Computed values

[MACE-MPA-0 (machine-learned potential)] NiH3 [Pm-3m]: bulk elastic modulus = 195 GPa
[DFT-HSE06] Pt2SSe [P-4m2]: calculated lowest direct band-gap energy E_dir = 1.424 eV
[vdW-DF] Ca1 Cl6 Li2 Mg1 [R3, #146]: average volume per atom = 23.3 Å³/atom
[DFT-PBEsol] Al1 Co3 Pt1 [Imm2, #44]: aggregate compressional wave velocity VP = 5.434 km/s, S-wave velocity of the polycrystalline material = 2.778 km/s, Debye temperature from elastic wave velocities = 405.1 K
[rSCAN] Al5 Nb1 Rh1 [P4/mmm, #123]: density of electronic states g(E) within roughly 0.2 eV on either side of the Fermi level = 0.424 states/eV per atom
[DFT-r2SCAN] Co3 V1 [P6_3/mmc, #194], -3% equibiaxial strain in (10-10): average volume per atom = 10.1 Å³/atom; vs measured: unstrained Co3 V1 (P6/mmm): volume = 11.21 Å³/atom (diffraction)
[revPBE0] Cd1 Se2 Zn1 [Pmc2_1, #26]: calculated lowest direct band-gap energy E_dir = 2.591 eV; vs measured: Cd1 Se2 Zn1 (alloy, F-43m): band gap = 2.1 eV (experimental value quoted from Adachi's 2009 compilation)
[r2SCAN+D3(BJ)] 1T-TiSe2, at 0.5 GPa: unit-cell parameter a = 3.528 angstrom, cell length c = 5.971 angstrom, calculated density = 5.311 g cm⁻³, average nearest-neighbor distance ⟨dNN⟩ = 2.542 angstrom, average of the 6 shortest interatomic distances from the Ti site = 2.542 angstrom; vs measured: TiSe2 (CdI2 type, P-3m1) at ambient pressure: a = 3.548, c = 5.998 Å; TiSe2 (hexagonal, P-3m1) at ambient pressure: density = 5.26 g/cm³
[DFT-PBEsol] Al3 In2 P5 [R3m, #160], -1.5% equibiaxial strain in (10-10): electron effective mass m* = 0.36 mₑ
[evGW0@PBEsol] Cd3 Mg2 Se4 Te1 [Imm2, #44]: calculated VBM–CBM gap = 1.72 eV
[DFT-PBEsol] anatase HfO2 (remark: doubtful): cell length c = 10.46 angstrom
[DFT-r2SCAN] F4 Ga1 H2 K3 [C2/m, #12]: electron effective mass m* = 1.15 mₑ
[v2-sregTM] Cd4 Se5 Zn1 [I-4, #82]: calculated lowest direct band-gap energy E_dir = 0.962 eV
[BEEF-vdW] Nb3V [Cmcm], -2% uniaxial strain along [001]: average volume per atom = 17.0 Å³/atom
[r2SCAN+D3(BJ)] S1 Se3 Te2 Zr3 [P3m1, #156]: unit-cell parameter a = 3.822 angstrom, cell length c = 19.06 angstrom, calculated density = 5.497 g cm⁻³, average nearest-neighbor distance ⟨dNN⟩ = 2.707 angstrom
[DFT-HSE06] Li5 O5 Sb1 [C2/m, #12], keeping the Li5BiO5 lattice: electron effective mass m* = 0.51 mₑ
[PET-OMat-S (machine-learned potential)] Al2TeSe2 [P1]: isotropic shear modulus μ (Hill approximation) = 17.38 GPa, Young's modulus E in the Hill approximation = 41.89 GPa, Poisson's ratio (Voigt–Reuss–Hill average) = 0.205, aggregate compressional wave velocity VP = 3.445 km/s, S-wave velocity of the polycrystalline material = 2.098 km/s, Debye temperature from elastic wave velocities = 225.7 K
[DFT-r2SCAN] B2 Co3 Ta1 [P6/mmm, #191]: density of electronic states g(E) within roughly 0.2 eV on either side of the Fermi level = 0.452 states/eV per atom
[DFT (LDA)] VRh [Cmmm]: density of electronic states g(E) within roughly 0.2 eV on either side of the Fermi level = 0.815 states/eV per atom, mean magnitude of the group velocity on the Fermi surface = 2.639 10⁵ m/s
[N12-SX] In1 S3 Sc1 [Cmc2_1, #36]: calculated lowest direct band-gap energy E_dir = 2.836 eV, median of the optical transition energies = 6.265 eV
[rMS-RPBEl] Ge1 Hf1 Ti1 [P4/nmm, #129], ε_biax = +3% in the (110) plane, all other strains zero: density of electronic states g(E) within roughly 0.2 eV on either side of the Fermi level = 0.801 states/eV per atom
[DFT-PBEsol] delafossite AgScO2: second-order elastic constant C13 = 90.93 GPa, second-order elastic constant C33 = 356.3 GPa, second-order elastic constant C44 = 12.35 GPa, Poisson's ratio (Voigt–Reuss–Hill average) = 0.369
[DFT-r2SCAN] N1 O2 Sr1 Ta1 [P4mm, #99]: harmonic average of the effective mass of holes over crystal directions = 0.515 mₑ
[r2SCAN+D3(BJ)] C3H6NSb [C2/c, #15] (remark: without LO-TO splitting): top zone-centre optical mode = 3178 cm⁻¹
[DD-r2SCANH] CsMgIrCl6 [P312]: onset of the high-absorption region (α ≥ 10/μm) = 5.789 eV, reflectance at 589 nm = 6.835 %, refractive index n (λ = 589 nm) = 1.708, 589 nm extinction coefficient = 0.000, refractive index n (λ = 193 nm) = 1.868, 193 nm extinction coefficient = 0.005
[DFT-HSE06] C6 Fe1 Ge2 N6 [P-3, #147] (remark: doubtful: the cell's symmetry or starting geometry may have kept it from a lower structure): calculated VBM–CBM gap = 5.05 eV
[DFT-r2SCAN] Ir6 Mo1 Nb1 [P-6m2, #187], +2.4% axial strain in the [1-100] direction (remark: doubtful: the average over energy may be far from the value at the Fermi level itself, and can even change the other way): density of electronic states g(E) within roughly 0.2 eV on either side of the Fermi level = 0.471 states/eV per atom
[DFT-HSE06] Au1 Ca1 Ga1 [Pnma, #62]: calculated VBM–CBM gap = 0.00 eV
[SevenNet-0 (machine-learned potential)] Ba3HfZr2Sb6 [C2/m]: isotropic shear modulus μ (Hill approximation) = 15.56 GPa, Young's modulus E in the Hill approximation = 42.26 GPa, Poisson's ratio (Voigt–Reuss–Hill average) = 0.358, aggregate compressional wave velocity VP = 3.355 km/s, S-wave velocity of the polycrystalline material = 1.576 km/s, Debye temperature from elastic wave velocities = 164.3 K
[DFT-r2SCAN] Fe8GaN4 [I4/m]: total magnetic moment per atom = 0.83 μ_B/atom
[rev-vdW-DF2] Ag2 Co1 Ge1 Se4 [Pmn2_1, #31], parallel spin alignment: density of electronic states g(E) within roughly 0.4 eV on either side of the Fermi level = 0.482 states/eV per atom, spin polarization P close to the Fermi level = -43.11 %, highest spin magnetic moment among all atomic sites = 1.964 μ_B
[LAK] cubic perovskite KNbO3 (remark: doubtful): harmonic average of the effective mass of holes over crystal directions = 1.586 mₑ